## CrSb2 (Fdd2), +3% biaxial strain in the (010) plane
PBE results
density of states N(E) averaged over approximately EF ± 0.4 eV: 0.343 states/eV per atom
max. atomic spin moment ms: 2.749 Bohr magnetons
total energy per atom referenced to zero strain: 18.01 meV per atom
mean in-plane stress σ∥ (positive = tensile): 3.974 GPa
expt.: unstrained CrSb2 (orthorhombic marcasite, Pnnm): ordered moment 1.9 μB (for Cr, neutron diffraction)

## B2 PbTe
rSCAN results
remark: doubtful: it includes the strain energy of another functional's geometry
total energy with respect to the NaCl-type structure: 280.6 meV per atom